Computed values

- HAlSe2 (space group Pnma), neutral H vacancy, 32-atom cell, from the pure elements: SevenNet-0+D3(BJ) (machine-learned potential) E_f 0.42 eV
- orthorhombic Al12P10SbAs (space group Amm2): PET-MAD-S 1.6 (machine-learned potential) heat of formation -0.66 eV per atom
- Pt2S2TeSe, sheet: PBEsol a-axis lattice constant 3.679 Å, avg. NN distance rNN 2.462 Å, thickness d from the bottommost to the topmost atom 2.721 Å, average distance d_avg from Se to the 3 nearest atoms 2.467 Å, average distance d_avg from Te to the 3 nearest atoms 2.607 Å
- cubic Zn4SeO3 (space group P-43m): AM05 mixing enthalpy with respect to F-43m ZnSe and F-43m ZnO 141.4 meV/atom
- orthorhombic HfO2 (space group Pca21), (100) surface, 7.8 Å thin film: rVV10 ionisation energy 7.36 eV
- orthorhombic ordered W0.5Mo0.5SO (space group Cmmm): PBE (remark: doubtful: it includes the strain energy of another functional's geometry) mixing enthalpy with respect to Cmmm WMoO4 and Cmmm WMoS4 131.4 meV/atom
- trigonal ScGe2SbSe5 (space group P3m1), 2D sheet, 1-layer: HSE06 theoretical minimum direct band gap 1.030 eV
- orthorhombic HfZrN (space group Pmn21): PBE a-axis lattice constant 3.283 Å, lattice constant b 5.397 Å, unit-cell edge length c 5.380 Å
- β-SiC, neutral C-on-Si antisite defect (C_Si), 54-atom supercell, C-rich conditions: LDA (remark: doubtful: it includes the strain energy of another functional's geometry) E_f 3.45 eV
- rhombohedral ordered Cd0.5Hg0.5S0.5Te0.5 (space group R3m): PBE+D3 (remark: doubtful: it includes the strain energy of another functional's geometry) heat of formation -0.27 eV per atom
- cubic Ti2VPt (space group Fm-3m): PBEsol N(E) within ~0.4 eV of EF 0.935 states/eV per atom, spin polarisation of the electronic states near the Fermi level -33.85 %, highest spin magnetic moment among all atomic sites 0.785 μB
- tetragonal SnSi2Ge3 (space group I-4m2): r2SCAN theoretical minimum direct band gap 0.423 eV
- Si2CGe (space group R3m), neutral Ge interstitial, 28-atom cell: PBEsol N(E) within ~0.4 eV of EF 0.202 states/eV per atom
- ZrTaC2 (space group P4/mmm): PBEsol N(E) within ~0.2 eV of EF 0.287 states/eV per atom, average vF 7.359 10⁵ m/s
- monoclinic ordered In0.75Ga0.25Se0.75S0.25 (space group Cm): PBE+D3(BJ) mean atomic volume 27.1 A^3/atom
- Au2O3 (space group Fdd2): PBEsol a-axis lattice constant 10.47 Å, lattice constant b 12.82 Å, unit-cell edge length c 3.920 Å; vs lab value: a = 10.52, b = 12.827, c = 3.838 Å (diffraction, on the paper's own axes)